First-principles data

Crystal; Symmetry; System; Functional; Remark; Result; experiment
orthorhombic O7VY3; C2221; neutral vacant oxygen site (Va_O) (site 1 of 5), 44 atoms per supercell; HISS; -; "computed maximum bandgap in the neighbourhood of the Fermi energy 3.495 eV; computed E_LUMO − E_HOMO 3.495 eV; net magnetic moment of the simulation cell (spin only) 2 μ_B; maximum site-projected spin moment 0.811 μ_B"; -
cubic B3CsH3; Fm-3m; neutral native cesium interstitial (Cs_i), 28 atoms per supercell; B1WC; -; "computed maximum bandgap in the neighbourhood of the Fermi energy 3.974 eV; computed E_LUMO − E_HOMO 0.000 eV"; -
orthorhombic Ca3OSi; Imma; bismuth-on-silicon substitution (Bi_Si), 1 in every 8 substituted; r2SCAN+D3(BJ)-ATM; -; "computed maximum bandgap in the neighbourhood of the Fermi energy 0.272 eV; computed E_LUMO − E_HOMO 0.000 eV"; undoped Ca3OSi (Imma): band gap 0.87 eV (powder, diffuse reflectance)
trigonal Br3ClH2Sc2; P3m1; neutral vacant scandium site (Vac_Sc) (site 1 of 2), 32 atoms per supercell; HSE06+D3; -; "computed maximum bandgap in the neighbourhood of the Fermi energy 1.545 eV; computed E_LUMO − E_HOMO 1.545 eV; net magnetic moment of the simulation cell (spin only) 1 μ_B; maximum site-projected spin moment 0.206 μ_B"; -
α-quartz silicon dioxide; -; neutral vacant silicon site (Vac_Si), 27 atoms per supercell; r2SCANh; -; "computed maximum bandgap in the neighbourhood of the Fermi energy 3.220 eV; computed E_LUMO − E_HOMO 2.017 eV; net magnetic moment of the simulation cell (spin only) 4 μ_B; maximum site-projected spin moment 0.848 μ_B"; undoped SiO2 (quartz, P3121): band gap 9.0 eV (approximate)
Th3P4-type hafnium(IV) nitride; -; fluorine-on-nitrogen substitution (F_N), 1 in every 16 substituted; r2SCAN meta-GGA; -; "computed maximum bandgap in the neighbourhood of the Fermi energy 1.565 eV; computed E_LUMO − E_HOMO 0.000 eV"; "undoped Hf3N4 (cubic Th3P4 type, I-43d): band gap 1.8 eV (nearly direct; spectroscopy combined with theory, soft X-ray spectroscopy)"
clinopyroxene magnesium metagermanate; C2/c; boron-on-germanium substitution (B_Ge), 1 in every 8 substituted; RS-DDH; -; "computed maximum bandgap in the neighbourhood of the Fermi energy 3.962 eV; computed E_LUMO − E_HOMO 3.962 eV; net magnetic moment of the simulation cell (spin only) 1 μ_B; maximum site-projected spin moment 0.731 μ_B"; undoped MgGeO3 (Pbca): optical gap 5.68 eV (polycrystal, 295 K, diffuse reflectance)
SrBPO5; P3121; neutral O vacancy (next to 1 P), 24-atom cell; HSE06 hybrid DFT; -; "computed maximum bandgap in the neighbourhood of the Fermi energy 6.163 eV; computed E_LUMO − E_HOMO 6.163 eV"; -
triclinic Cd5Pb2Te7; P1; neutral vacant tellurium site (Vac_Te) (site 1 of 7), 28 atoms per supercell; HSE06 hybrid DFT; -; "computed maximum bandgap in the neighbourhood of the Fermi energy 1.233 eV; computed E_LUMO − E_HOMO 1.233 eV"; -
zinc blende ZnSe; -; mercury-on-zinc substitution (Hg_Zn), 1 in every 27 substituted; DD-r2SCANH; -; "computed maximum bandgap in the neighbourhood of the Fermi energy 2.734 eV; computed E_LUMO − E_HOMO 2.734 eV"; undoped ZnSe (sphalerite, F-43m): band gap 2.58 eV (at Γ)
hexagonal lithium arsenide; P63/mmc; neutral native lithium interstitial (Li_i), 24 atoms per supercell; LC-ωPBE; doubtful; "computed maximum bandgap in the neighbourhood of the Fermi energy 1.753 eV; net magnetic moment of the simulation cell (spin only) 0.500 μ_B; maximum site-projected spin moment 0.015 μ_B"; -
tetragonal Cd3SnTe4; I-42m; -; HSE06 hybrid DFT; -; "computed maximum bandgap in the neighbourhood of the Fermi energy 1.243 eV; computed E_LUMO − E_HOMO 1.243 eV"; -
monoclinic Cd6S5Se; Cm; -; HSE06@PBE; -; "computed maximum bandgap in the neighbourhood of the Fermi energy 1.833 eV; computed E_LUMO − E_HOMO 1.833 eV"; -
CsRbCa2Bi2; P4mm; -; SOGGA11-X; -; "computed maximum bandgap in the neighbourhood of the Fermi energy 2.855 eV; computed E_LUMO − E_HOMO 2.855 eV"; -
tetragonal CaGeMg; P4/nmm; arsenic-on-germanium substitution (As_Ge), 1 in every 8 substituted; TM; -; "computed maximum bandgap in the neighbourhood of the Fermi energy 0.216 eV; computed E_LUMO − E_HOMO 0.000 eV"; -
stannite Cu2HgGeS4; I-42m; Pb substituting for Hg, 1 in 4; HSE06 hybrid DFT; -; "computed maximum bandgap in the neighbourhood of the Fermi energy 0.675 eV; computed E_LUMO − E_HOMO 0.675 eV"; undoped Cu2HgGeS4 (high-temperature orthorhombic, Pmn21): band gap 1.6 eV
Ni2SiO4; Fd-3m; -; DD-r2SCANH; -; "computed maximum bandgap in the neighbourhood of the Fermi energy 4.944 eV; computed E_LUMO − E_HOMO 4.944 eV; maximum site-projected spin moment 1.747 μ_B"; Ni2SiO4 (Pnma): ordered moment 2.08 μB (for Ni, the larger of two sites' moments, at 2 K, by neutron diffraction, on a powder)
monoclinic Al3As5Ga2; Cm; -; DD-RSH-CAM; -; "computed maximum bandgap in the neighbourhood of the Fermi energy 2.007 eV; computed E_LUMO − E_HOMO 2.007 eV"; -
monoclinic Ag2O4SiZn; Pc; sulfur-on-oxygen substitution (S_O) (site 1 of 4), 1 in every 16 substituted; HSE06 hybrid DFT; -; "computed maximum bandgap in the neighbourhood of the Fermi energy 1.749 eV; computed E_LUMO − E_HOMO 1.749 eV"; -
trigonal lithium hexafluorohafnate; P-31m; -; GW (G₀W₀@r2SCAN); -; "computed maximum bandgap in the neighbourhood of the Fermi energy 12.30 eV; computed E_LUMO − E_HOMO 12.30 eV"; -
monoclinic Br2FKSn; P21/m; neutral vacant bromine site (Vac_Br) (5-fold site), 30 atoms per supercell; r2SCAN+D3(BJ); -; "computed maximum bandgap in the neighbourhood of the Fermi energy 1.550 eV; computed E_LUMO − E_HOMO 0.894 eV"; -
hexagonal beta-CCuNS; -; -; GW (G₀W₀@r2SCAN); -; "computed maximum bandgap in the neighbourhood of the Fermi energy 3.224 eV; computed E_LUMO − E_HOMO 3.224 eV"; band gap 3.6 eV
pyrite-type GeN2; Pa-3; S substituting for Ge, 1 in 8; HSE06 hybrid DFT; -; "computed maximum bandgap in the neighbourhood of the Fermi energy 2.318 eV; computed E_LUMO − E_HOMO 2.318 eV"; -
monoclinic AlGe2O7Y; C2; neutral native oxygen interstitial (O_i), 33 atoms per supercell; r2SCANh; -; "computed maximum bandgap in the neighbourhood of the Fermi energy 4.532 eV; computed E_LUMO − E_HOMO 4.532 eV"; -
beta-YDS; C2/m; manganese-on-silicon substitution (Mn_Si), 1 in every 6 substituted; r2SCAN meta-GGA; -; "computed maximum bandgap in the neighbourhood of the Fermi energy 1.101 eV; computed E_LUMO − E_HOMO 1.101 eV"; -
trigonal Ga2In2SeTe3; P3m1; neutral vacant selenium site (Vac_Se), 32 atoms per supercell; Hartree-Fock; -; "computed maximum bandgap in the neighbourhood of the Fermi energy 5.189 eV; computed E_LUMO − E_HOMO 5.189 eV"; -
rhombohedral AlBiO3; -; vanadium-on-aluminum substitution, 25% V substitution; N12; -; "computed maximum bandgap in the neighbourhood of the Fermi energy 2.046 eV; computed E_LUMO − E_HOMO 0.000 eV"; -
monoclinic Ba2Cu2S5Th; C2/m; neutral vacant sulfur site (Vac_S) (site 3 of 3), 30 atoms per supercell; HSE06 hybrid DFT; -; "computed maximum bandgap in the neighbourhood of the Fermi energy 1.095 eV; computed E_LUMO − E_HOMO 1.095 eV"; undoped Ba2Cu2S5Th (C2/m): band gap 1.86 eV (single crystal, single-crystal optical measurement)
rhombohedral BiI6K2Rb; R3; indium-on-bismuth substitution (In_Bi), 1 in every 4 substituted; DD-r2SCANH; -; "computed maximum bandgap in the neighbourhood of the Fermi energy 4.187 eV; computed E_LUMO − E_HOMO 4.187 eV"; -
triclinic Cd4HgS4Se; P1; bismuth-on-sulfur substitution (Bi_S) (site 4 of 4), 1 in every 12 substituted; HSE06 hybrid DFT; -; "computed maximum bandgap in the neighbourhood of the Fermi energy 0.495 eV; computed E_LUMO − E_HOMO 0.495 eV; net magnetic moment of the simulation cell (spin only) 1 μ_B; maximum site-projected spin moment 0.281 μ_B"; -
cubic Na3PSe4; I-43m; S substituting for Se, 1 in 16; HSE06 hybrid DFT; -; "computed maximum bandgap in the neighbourhood of the Fermi energy 2.241 eV; computed E_LUMO − E_HOMO 2.241 eV"; -
rhombohedral HgS4Zn3; R3m; -; B3LYP; -; "computed maximum bandgap in the neighbourhood of the Fermi energy 1.679 eV; computed E_LUMO − E_HOMO 1.679 eV"; -